Computed values

a learned potential, on slabs that it relaxed and DFT didn't predicts that ZnMn$_2$Se$_4$ (Fd$\bar{3}$m) has a ⟨γ⟩_Wulff (MLIP-relaxed slabs, not DFT-relaxed) of 0.57 J/m2, a surface area share of the dominant form in the equilibrium morphology (slabs relaxed by ML potential, not DFT) of 27 %, a Wulff shape flatness (MLIP-relaxed slabs, no DFT relaxation) of 1, an equilibrium crystal shape (ECS) elongation from MLFF-relaxed slabs without DFT relaxation of 1 and a sphericity of the equilibrium crystal shape from slabs relaxed with a machine-learning potential rather than DFT of 0.98. Experiment gives ZrSiS (P4/nmm) a bulk modulus of 141 GPa (tetragonal PbFCl-type, high-pressure synchrotron XRD). r2SCAN, Reuss's bound at 300 K gives ZrSiS (P4/nmm) a r2SCAN Reuss-averaged bulk modulus at 300 K of 126.5 GPa. the study of adsorption in the RPA (on RPBE's orbitals and structures) predicts that Ca$_5$LaPd$_6$ (010) (Cmmm) (sites: 2) has a RPA energy of H at the top site relative to its most stable non-top site of 0.07 eV. band alignment in G0W0 (on r2SCAN's bands) gives Sc$_3$GaO$_6$ (111) (Ia$\bar{3}$) an ionization energy (G0W0) of 8.00 eV and a depth of the G0W0 conduction band minimum below the vacuum level at the most stable surface of 3.00 eV.